{"compound": "orthorhombic YSc5N6", "space_group": "Pmmm", "system": "ε_biax = -2% in the (001) plane", "method": "DFT-PBEsol", "V/N [Å3/atom]": 11.3}
{"compound": "trigonal CoCuSbAs", "space_group": "P3m1", "method": "DFT-PBEsol", "computed band-gap energy [eV]": 0.00}
{"compound": "trigonal Ga4TeSe2S", "space_group": "P3m1", "method": "GW (G0W0 from PBEsol)", "computed E_g^dir [eV]": 1.331}
{"compound": "cubic MnGa4", "space_group": "Im-3m", "method": "rVV10", "largest local spin magnetic moment μ_spin [μ_B]": 1.148, "experiment": "ordered moment 0.8 μB (for Mn, at 1.5 K, by neutron powder diffraction, on a polycrystal)"}
{"compound": "orthorhombic TiWO5", "space_group": "Pmn21", "system": "ε_biax = +1% in the (010) plane", "method": "DFT-PBE", "V/N [Å3/atom]": 13.6}
{"compound": "NaLaZr2O6", "space_group": "P4/mmm", "system": "on the lattice of NaLaTi2O6", "method": "DFT-PBE", "conduction-band effective mass [m_0]": 0.50}
{"compound": "orthorhombic CoVTe4", "space_group": "Cmmm", "method": "SevenNet-0 (machine-learned potential)", "lowest zone-centre optic mode frequency (negative when imaginary) [cm^-1]": -34.23}
{"compound": "ZrI4", "space_group": "P-43m", "system": "+2% biaxial strain in the (001) plane", "method": "rev-vdW-DF2", "ΔE vs. the undeformed cell [meV atom⁻¹]": 1.278, "average in-plane stress (tensile positive) [GPa]": 0.221}
{"compound": "LaThW2B8", "space_group": "Amm2", "system": "-1.5% biaxial strain in the (001) plane", "method": "DFT (LDA)", "computed band-gap energy [eV]": 0.00}
{"compound": "Te3MoO12", "space_group": "P4/mmm", "method": "DFT-PBEsol", "remark": "doubtful", "density of states N(E) averaged over approximately E_F ± 0.4 eV [states/eV per atom]": 0.065}
{"compound": "monoclinic ScVMo2", "space_group": "P2/m", "system": "ε_biax = +3% in the (010) plane, all other strains zero", "method": "DFT-PBEsol", "average nearest-neighbour interatomic distance [Å]": 2.665, "shortest V–X distance (X in the first shell) [Å]": 2.630, "maximum first-shell V–neighbour separation r_max [Å]": 3.281}
{"compound": "hexagonal HfTi3AlN3", "space_group": "P-6m2", "system": "under uniaxial strain of +1% in the [11-20] direction", "method": "DFT-PBEsol", "computed band-gap energy [eV]": 0.00}
{"compound": "ZrHfCN", "space_group": "P4/mmm", "method": "SevenNet-l3i5 (machine-learned potential)", "compression modulus [GPa]": 256}
{"compound": "monoclinic WMo2S6", "space_group": "Cm", "system": "ε_biax = +3% in the (001) plane", "method": "GFN1-xTB (tight binding)", "remark": "doubtful", "conduction-band effective mass [m_0]": 0.70}
{"compound": "rhombohedral Pb2HgB2O6", "space_group": "R-3m", "method": "DFT-PBEsol", "conduction-band effective mass [m_0]": 0.41}
{"compound": "LiHgCrF6", "space_group": "P-31c", "method": "PBE+U", "total magnetic moment per atom [μB/atom]": 0.33}
{"compound": "hexagonal ZrTiMoC", "space_group": "P-6m2", "method": "DFT-PBEsol", "computed band-gap energy [eV]": 0.00}
{"compound": "tetragonal SrY2Ta2O9", "space_group": "I4/mmm", "system": "4 GPa", "method": "DFT-PBEsol", "computed E_g^dir [eV]": 2.158}
{"compound": "orthorhombic Cu6SnGa", "space_group": "Pmm2", "method": "DFT-PBE", "remark": "doubtful: it includes the strain energy of another functional's geometry", "E_form [eV per atom]": -0.02}
{"compound": "rock salt zirconium mononitride", "space_group": "Fm-3m", "system": "ε_biax = -1.5% in the (001) plane", "method": "SCAN", "density of states N(E) averaged over approximately E_F ± 0.2 eV [states/eV per atom]": 0.314, "mean magnitude of the group velocity on the Fermi surface [10⁵ m/s]": 10.61, "ΔE vs. the undeformed cell [meV atom⁻¹]": 10.48, "average in-plane stress (tensile positive) [GPa]": -10.04}
{"compound": "trigonal Sn3Se2Te", "space_group": "P-3m1", "system": "ε_biax = +1.5% in the (0001) plane, all other strains zero", "method": "DFT-PBEsol", "remark": "without LO-TO splitting", "highest Γ-point phonon frequency [cm^-1]": 146}
{"compound": "V2MoReS8", "system": "sheet, +4.5% uniaxial strain in its plane, at right angles to a shortest lattice vector", "method": "DFT-PBE", "computed band-gap energy [eV]": 0.00}
{"compound": "trigonal Hf3Ta3Al6C10", "space_group": "P-3m1", "method": "DFT-PBE", "density of states N(E) averaged over approximately E_F ± 0.4 eV [states/eV per atom]": 0.168}
{"compound": "tetragonal MnCoAs", "space_group": "P4/nmm", "system": "ε_biax = +2% in the (001) plane", "method": "AM05", "remark": "doubtful", "density of states N(E) averaged over approximately E_F ± 0.2 eV [states/eV per atom]": 0.381, "spin polarization around the Fermi energy [%]": -15.07}